{"compound": "Ta2O5", "space_group": "C2/m, #12", "method": "GW (G0W0@HSE06)", "calculated minimum vertical band gap [eV]": 5.770, "experimental value": "Ta2O5 (Amm2): band gap 4.0 eV (powder, diffuse reflectance)"}
{"compound": "TiO2", "space_group": "P6222, #180", "method": "r2SCAN meta-GGA", "electron band mass [mₑ]": 1.20, "experimental value": "TiO2 (anatase, I41/amd): electron mass 1 m_e (single crystal)"}